First-principles data

Task: estimate the r2SCAN+D3(BJ) result for BiTeI (space group P3m1).
Answer: cell parameter a 4.364 angstrom, cell parameter along the c axis 7.021 angstrom, mass density 6.647 g/cm³, average distance from each atom to its closest neighbor 3.119 angstrom and mean interlayer d-spacing 7.021 angstrom
In experiments on it, a = 4.339 Å and the density is 6.91 g/cm³.

Q: What does HSE06@PBE give for the (1 0 0) facet of HInO$_2$ (space group Pmn2$_1$, no. 31) (film 13.3 angstroms in thickness)?
A: The calculated lowest direct bandgap is 3.117 eV.
When HInO2 (Pmn21) is measured, the optical gap is 3.7 eV (at an unstated temperature, by diffuse reflectance, on a powder).

Q: What does r2SCAN meta-GGA give for ordered Sn$_{0.6}$Ge$_{0.4}$ (space group P4/mbm, no. 127)?
A: The density of states N(E) averaged over approximately E$_F$ ± 0.2 eV is 0.436 states/eV per atom.

Task: estimate the vdW-DF2 result for the (11$\bar{2}$0) facet of YLa (space group P3m1, no. 156) (film 5.5 angstroms in thickness) (remark: doubtful: it includes the strain energy of another functional's geometry).
Answer: surface energy γ 0.96 J m⁻²

Q: What does DFT (PBE) give for the (10$\bar{1}$0) facet of 4H-SiC (hydrogen-terminated film, 5.4 Å thick)?
A: The surface energy γ relative to the bulk crystal and gas-phase H$_2$ is -0.079 J m⁻².

Q: What does vdW-DF-cx give for a neutral niobium antisite on the tantalum site in NbTa$_2$N$_3$ (space group P$\bar{6}$m2, no. 187) (supercell size: 24 atoms, reference: pure elements) (remark: doubtful: it includes the strain energy of another functional's geometry)?
A: The energy of formation is -0.01 eV.

Q: What does PBEsol+D3(BJ) give for the (11-20) surface of wurtzite CdSe (space group P63mc) (6.4 Å film)?
A: The electron affinity χ is 4.10 eV.
Experimentally, CdSe (hexagonal, P63mc) has an electron affinity of 4.95 eV.

Q: What does r2SCAN meta-GGA give for ordered ZnSe$_{0.5}$Te$_{0.5}$ (space group P3m1, no. 156)?
A: The calculated largest gap near E$_F$ is 1.022 eV and the calculated E$_{LUMO}$ − E$_{HOMO}$ is 1.022 eV.
When ZnSe0.5Te0.5 (alloy, F-43m) is measured, the band gap is 2.3 eV.

Q: What does GFN1-xTB (tight binding) give for ordered AlP$_{0.25}$As$_{0.75}$ (space group Amm2, no. 38)?
A: The mean atomic volume is 21.5 Å3/atom.

Q: What does DFT (PBE) give for the (1 0 0) facet of TaTiGe$_2$Si$_2$ (space group C2, no. 5) (film 6.4 angstroms in thickness)?
A: The WF is 4.40 eV.

Q: What does DFT (PBEsol) give for substitutional boron on the carbon site in orthorhombic Mo$_2$C (doped with 25% boron)?
A: The cell parameter a is 4.713 angstrom, the b lattice parameter is 6.029 angstrom, the cell parameter along the c axis is 5.221 angstrom, the doped-site bond distance d$_{avg}$, averaged over the 6 nearest neighbours is 2.139 angstrom and the volumetric strain based on volume per atom is 1.157 %.

Task: estimate the DFT (PBEsol) result for the (11-20) surface of Al4P3Sb (space group R3m) (8.0 Å film).
Answer: calculated lowest direct bandgap 1.090 eV

Task: estimate the DFT (PBEsol) result for HfMn3Fe3Si4Ge2 (space group P1) (remark: not the ground state).
Answer: net magnetic moment μ 0.66 Bohr magnetons per atom

Task: estimate the DFT (PBE) result for FeSiAs (space group F$\bar{4}$3m, no. 216) (remark: doubtful).
Answer: density of states N(E) averaged over approximately E$_F$ ± 0.4 eV 0.721 states/eV per atom

Q: What does DFT-LDA give for a sheet of H2CdO2?
A: The electron affinity χ is 2.41 eV.

Task: estimate the DFT (PBEsol) result for the (1 0 0) facet of Ga$_3$P$_2$As (space group I$\bar{4}$m2, no. 119) (film 7.8 angstroms in thickness).
Answer: electron affinity χ 4.18 eV

Task: estimate the r2SCAN+rVV10 result for a two-dimensional structure of ordered Sn$_{0.5}$Ge$_{0.5}$SSe (space group Pm, no. 6) (1 layer thick) (remark: doubtful: it includes the strain energy of another functional's geometry).
Answer: ΔH$_f$ -0.29 eV per atom

Q: What does DFT (PBEsol) give for Mn-site Mo (MoMn) in SmMn2Si2 (space group I4/mmm, No. 139) (-3% biaxial strain in the (001) plane (indexed on the ordered cell), 25% Mo doping)?
A: The total spin moment per cell is 15.99 μ_B and the maximum site-projected spin moment is 5.387 μ_B.

Task: estimate the WC result for the (0 1 0) facet of ordered In$_{0.4}$Ga$_{0.2}$Al$_{0.4}$P (space group Cm, no. 8) (film 4.0 angstroms in thickness).
Answer: electron affinity χ 3.65 eV

Task: estimate the PBE+D3(BJ) result for Sb2GaP2As (space group Cm).
Answer: cell parameter a 17.47 angstrom, b lattice parameter 3.804 angstrom, cell parameter along the c axis 9.652 angstrom, mass density 4.666 g/cm³, average distance from each atom to its closest neighbor 2.482 angstrom and conventional unit cell angle β 92.35 deg

Q: What does DFT-LDA give for the (11-20) surface of Mg2PCl (space group P-6m2) (11.2 Å film) (remark: doubtful: it includes the strain energy of another functional's geometry)?
A: The surface energy γ is 0.39 J m⁻².

Q: What does PBE+D3(BJ) give for a sheet of CdZnP2S6 (space group C2) (1 layer)?
A: The average distance from each atom to its closest neighbor is 2.163 angstrom, the vertical distance between the top and bottom atoms is 3.317 angstrom and the cell parameter a is 6.067 angstrom.

Q: What does PBE+D3(BJ) give for PtSnS$_4$ (space group P2/m, no. 10) (remark: without LO-TO splitting)?
A: The highest-frequency Γ mode without LO–TO splitting is 333 cm-1.

Task: estimate the PBE+D3(BJ) result for the (0 1 0) facet of AlGa$_2$AsSb$_2$ (space group Imm2, no. 44) (film 6.4 angstroms in thickness).
Answer: electron affinity χ 4.66 eV